First-principles data

fluorite-type NbH2 by PET-OMAD-S (machine-learned potential) -> stiffness matrix element C11 184.6 GPa, stiffness matrix element C12 193.2 GPa, stiffness matrix element C44 26.24 GPa, highest zone-center phonon frequency of the computed cell 1283 cm^-1
tetragonal SrIn4 (I4/mmm) by PBE -> mean density of states in a window of roughly ±0.2 eV centred on E_F 0.287 states/eV per atom
CaPbS2 (P4/mmm) by PBEsol -> volume per atom 24 A^3/atom
orthorhombic CsO (Immm), (001) biaxial strain, ε = +2.4% by r2SCAN -> volume per atom 27 A^3/atom [expt.: unstrained CsO (Immm): volume 26.11 Å³/atom (diffraction)]
InAl2N3 (I-4m2), -1.5% biaxial strain in the (001) plane by HSE06@PBE -> computed direct band gap 2.932 eV
orthorhombic MgZnSSe (Pmm2) by PW91 -> conduction-band effective mass 0.17 m_0
rock-salt LaS by r2SCAN -> volume per atom 26 A^3/atom [expt.: volume 25.08 Å³/atom (diffraction)]
tetragonal ordered Hf0.25Ti0.75H2 (I4/mmm) by LDA -> formation energy per atom -0.8 eV per atom
cubic GaP by PBEsol+D3(BJ) -> conduction-band effective mass 0.31 m_0 [expt.: electron mass 0.254 m_e (n-type, cyclotron mass, B along [100], pulsed-field cyclotron resonance)]
cubic CoAl (Pm-3m), using the IrAl cell parameters by MACE-MPA-0 (machine-learned potential) (remark: without LO-TO splitting) -> highest phonon wavenumber at q = 0 (without LO–TO splitting) 199 cm^-1
trigonal Ag2H (P-3m1) by PBEsol (remark: without LO-TO splitting) -> highest phonon wavenumber at q = 0 (without LO–TO splitting) 440 cm^-1
CaZn2As2 (P-3m1), at 6 GPa by HSE06@PBE -> computed direct band gap 1.424 eV
BeO (P42/mnm) by PBEsol (remark: without LO-TO splitting) -> highest phonon wavenumber at q = 0 (without LO–TO splitting) 967 cm^-1 [expt.: BeO (bromellite, P63mc): highest zone-centre phonon 1097 cm⁻¹ (Raman)]
trigonal GaBP2 (P3m1) by r2SCAN -> formation energy per atom -0.2 eV per atom
tetragonal CdPb (P4/mmm) by LAK -> mean density of states in a window of roughly ±0.4 eV centred on E_F 0.386 states/eV per atom
blue gold (AuIn2) by PBE -> volume per atom 25 A^3/atom [expt.: volume 22.91 Å³/atom (diffraction)]